{"formula": "cubic Sr", "sg": "Im-3m", "case": "+1.5% (111) biaxial strain", "xc": "optB88-vdW", "cell volume per atom [A^3/atom]": 53.0, "experiment": "unstrained Sr (Fm-3m): volume = 56.32 Å³/atom (diffraction)"}
{"formula": "Mg7MnO8", "sg": "P4/mmm", "case": "+1% uniaxial strain along [110], other dimensions held", "xc": "HSE06 hybrid DFT", "maximum spin magnetic moment on a single atom [μB]": 4.550, "median optical transition energy [eV]": 14.43}
{"formula": "RuPtNi3Al5", "sg": "P4mm", "xc": "PET-OMat-S (machine-learned potential)", "bulk modulus B0 [GPa]": 169}
{"formula": "monoclinic K2PdCd2Cl8", "sg": "C2/m", "xc": "DFT (PBEsol)", "cell volume per atom [A^3/atom]": 25.0}
{"formula": "ZrP2O6F2", "sg": "P-3m1", "xc": "r²SCAN+D3(BJ)", "length of lattice vector a [angstrom]": 5.460, "c-axis lattice parameter [angstrom]": 5.701, "theoretical density [g/cm^3]": 3.240, "mean nearest-neighbour distance [angstrom]": 1.564}
{"formula": "orthorhombic Pd4Cu5", "sg": "Immm", "xc": "HLE17", "density of states within about 0.2 eV of the Fermi energy [states/eV per atom]": 0.253}
{"formula": "Ti2ZnGa3", "sg": "Cmmm", "xc": "r2SCAN meta-GGA", "density of states within about 0.2 eV of the Fermi energy [states/eV per atom]": 0.403}
{"formula": "monoclinic ZnAl2HfN4", "sg": "Pm", "xc": "rev-vdW-DF2", "remark": "doubtful", "mh* (harmonic average over directions) [m0]": 4.543}
{"formula": "orthorhombic In5B2P5As2", "sg": "Imm2", "xc": "DFT (PBEsol)", "enthalpy of formation [eV atom⁻¹]": 0.06}
{"formula": "rhombohedral Ga3AlBSb5", "sg": "R3m", "xc": "BLYP", "remark": "doubtful: it includes the strain energy of another functional's geometry", "enthalpy of formation [eV atom⁻¹]": -0.01}
{"formula": "tetragonal MgAu2F12", "sg": "P-4m2", "case": "P = 0.5 GPa", "xc": "r²SCAN+D3(BJ)", "volume strain εV [%]": -1.964}
{"formula": "chalcopyrite AgGaSe2", "case": "sheared by +1.5% between the [110] and [001] axes", "xc": "HSE06 hybrid DFT", "mean nearest-neighbour distance [angstrom]": 2.481, "distance from silver to the closest atom in its first coordination shell [angstrom]": 2.658, "maximum first-shell Ag–neighbour separation r_max [angstrom]": 2.670}
{"formula": "tetragonal Sc2MnCuC", "sg": "P4/mmm", "xc": "DFT-LDA", "remark": "not the ground state; doubtful", "bulk modulus B0 [GPa]": 146}
{"formula": "monoclinic Ba4AgP", "sg": "P2/m", "xc": "DFT (PBEsol)", "enthalpy of formation [eV atom⁻¹]": -0.43}
{"formula": "rhombohedral LiHgSeH", "sg": "R-3m", "xc": "PBEsol+D3(BJ)", "remark": "doubtful: it relaxed to a cell whose proportions differ from the given one's by over 8%", "cell volume per atom [A^3/atom]": 16.4}
{"formula": "orthorhombic Pd3S", "sg": "Cmcm", "case": "uniaxial ε_[100] = +3%, ε⊥ = 0", "xc": "r2SCAN meta-GGA", "density of states within about 0.2 eV of the Fermi energy [states/eV per atom]": 0.377, "strain energy Es [meV per atom]": 9.576, "uniaxial stress σ (positive in tension) [GPa]": 6.063}
{"formula": "tetragonal Nb4Ni3PtSi8", "sg": "I-42m", "xc": "N12", "density of states within about 0.4 eV of the Fermi energy [states/eV per atom]": 0.557}
{"formula": "hexagonal CHF3", "sg": "P63", "case": "P = 3 GPa", "xc": "DD-r²SCANH", "computed minimum direct band gap [eV]": 16.30}
{"formula": "Ge2TeSe", "sg": "P4/mmm", "case": "-0.5% uniaxial strain along [110]", "xc": "DFT-LDA", "strain energy Es [meV per atom]": 0.423, "uniaxial stress σ (positive in tension) [GPa]": -1.031}
{"formula": "orthorhombic RuCo4Al5", "sg": "Cmmm", "xc": "MACE-MPA-0 (machine-learned potential)", "bulk modulus B0 [GPa]": 190}
{"formula": "orthorhombic C2Cl3N", "sg": "Cmc21", "case": "P = 3 GPa", "xc": "rVV10", "conduction-band effective mass [m0]": 1.26}
{"formula": "tetragonal Fe6CoPd2Ni3", "sg": "P4mm", "xc": "DFT (PBEsol)", "theoretical density [g/cm^3]": 9.306, "mean nearest-neighbour distance [angstrom]": 2.494, "length of lattice vector a [angstrom]": 2.577, "c-axis lattice parameter [angstrom]": 21.04, "mean bond length between the Pd site and its 12 nearest neighbours [angstrom]": 2.624}
{"formula": "tetragonal BaYPdNiO5", "sg": "P4mm", "xc": "r2SCAN meta-GGA", "cell volume per atom [A^3/atom]": 12.9}
{"formula": "Fe5Si7", "sg": "I4mm", "case": "-3% biaxial strain in the (001) plane", "xc": "r2SCAN meta-GGA", "net magnetization [Bohr magnetons per atom]": 0.44}